Computed values

With GGA-PBEsol, we obtain for Sr$_{2}$PbGe$_{2}$ (space group Cmmm) a formation energy of -0.58 eV per atom. Calculations on Cs$_{2}$AgVS$_{4}$ (space group Fddd) with HSE yield a lattice constant a of 5.888 Å, a lattice constant b of 14.26 Å, a lattice constant c of 24.66 Å, a density of 3.546 g/cm³, a mean distance to the nearest neighbour of 2.545 Å and a shortest distance between two atoms of 2.155 Å. In the lab, Cs2AgVS4 (Fddd) shows a = 5.846, b = 13.943, c = 24.241 Å (on the paper's own axes). With PET-OMAD-S (machine-learned potential), we obtain for Ag$_{2}$AlGaSTe$_{3}$ (space group P1) a volume of 27.4 Å³ per atom. With r²SCAN, we obtain for a neutral native La interstitial ($\mathrm{La_{i}}$) in MgLa$_{9}$Sn$_{2}$ (space group P4/mmm) (24-site supercell, all Δμ = 0 relative to the elemental phases) a formation energy of 1.64 eV. With BEEF-vdW, we obtain for Pd-site Ni ($\mathrm{Ni_{Pd}}$) in Pd$_{3}$In$_{7}$ (space group Im$\bar{3}$m) (sublattice concentration 1/12) a density of states within about 0.4 eV of the Fermi level of 0.241 states/eV per atom. Calculations on the (110) surface of SrY4Rh5 (space group P4/mmm) (9.6 Å film) with GGA-PBEsol (remark: doubtful) yield a density of states within about 0.2 eV of the Fermi level of 0.650 states/eV per atom. With LDA, we obtain for the (1 0 0) IrCo$_{7}$Ni$_{2}$ surface (space group C2/m) (12.5 Å thick film) a net magnetic moment of 1.27 μB per atom. Calculations on the (0 1 0) Mg$_{2}$ZnO$_{3}$ surface (space group Cmmm) (19.1 Å thick film) with r²SCAN yield a surface energy of 0.97 J/m². With r²SCAN, we obtain for La$_{2}$YIn$_{3}$Se$_{6}$ (space group C2/m) a transverse speed of sound in a polycrystal of 1.940 km/s and an elastic Debye temperature of 205.2 K. Calculations on DyRuAsO (space group P4/nmm) with GGA-PBEsol yield a volume of 15.9 Å³ per atom. Measurements on it find a volume of 16.20 Å³/atom (295 K, diffraction). With PET-MAD-S 1.6 (machine-learned potential), we obtain for a neutral Rh vacancy in MoRhP (space group Pnma) (24-atom cell, from the pure elements) a formation energy of 1.96 eV. Calculations on the (110) surface of Fe4Pt3Ni (space group P4/mmm) (7.5 Å film) with HSE (remark: doubtful: it includes the strain energy of another functional's geometry) yield a surface energy of 2.04 J/m².